First-principles data

In the lab, SrHfO3 (Pnma) shows a formation enthalpy of -426.26 kcal/mol (298 K). DFT (PBEsol) gives SrHfO3 in P4/mbm a formation energy per atom of -3.50 eV/atom.
When unstrained InGaO3 (β-Ga2O3 type, C2/m) is measured, the band gap is 3.3 eV (approximate). HSE06@PBE predicts that rhombohedral InGaO3 in #155 (ε_biax = -2.25% in the (10-10) plane) has a theoretical bandgap of 3.02 eV.
PBE+D3(BJ) predicts that hexagonal Al4AsPS3 in #187 (remark: doubtful: it includes the strain energy of another functional's geometry) has a formation energy per atom of -0.49 eV/atom.
rVV10 predicts that rhombohedral Sn2C3 in #160 has a near-Fermi-level density of states (DOS, window half-width ≈ 0.2 eV) of 0.204 states/eV per atom.
DFT (PBE) gives orthorhombic zirconium disilicide in #63 (+3.6% (001) biaxial strain, out-of-plane dimension fixed) an average nearest-neighbor distance of 2.628 Å, a minimum distance from Zr to its nearest neighbors of 2.785 Å and a first-shell Zr bond distance (max.) of 3.101 Å.
DFT (PBEsol) predicts that triclinic Ca4HfN4 in #2 (ε_biax = -1% in the (100) plane) has an average electron effective mass of 0.39 mₑ.
In the lab, GaSe (P-6m2) shows a volume of 24.14 Å³/atom (diffraction). PBE+D3(BJ) gives GaSe in P-6m2 a cell volume per atom of 24.4 Å^3/atom.
hybrid DFT (HSE06) predicts that trigonal VPtSSe3 in #156 has a theoretical bandgap of 0.00 eV.
DFT (r2SCAN) predicts that trigonal InAl2As2Sb in #156 has a formation energy per atom of -0.38 eV/atom.
DFT (PBE) gives orthorhombic Pb2HfTiO6 in #25 (remark: doubtful) an average electron effective mass of 1.12 mₑ.
PBE+U predicts that orthorhombic Eu2Mn2CoSi5 in #72 has a cell volume per atom of 16.6 Å^3/atom.
GFN1-xTB (tight binding) predicts that a 2D form of ordered ZrSe1.5S0.5 (remark: doubtful) has an average electron effective mass of 1.09 mₑ.
DFT (PBE) gives aluminum nitride (uniaxially strained by +2% along [0001]) an orientationally averaged effective hole mass (harmonic average) of 0.737 mₑ, an energy relative to the unstrained structure of 4.252 meV/atom and a uniaxial stress (+ tensile, − compressive) of 6.561 GPa.
DFT (PBEsol) gives tetragonal LiAsCr4O8 in #119 a net spin moment of 0.00 μB per atom.
Experiment gives SrTiO3 (Pm-3m) at ambient pressure a smallest direct gap of 3.74 eV (photoelectrolysis quantum efficiency). DFT (PBEsol) predicts that tausonite (strontium titanate) (P = 4 GPa) has a theoretical direct band gap of 2.189 eV.
DFT (PBEsol) gives tetragonal GeSi2 in #119 (ε_biax = +0.5% in the (001) plane) an energy relative to the unstrained structure of 0.489 meV/atom and an average in-plane stress (tensile positive) of 0.767 GPa.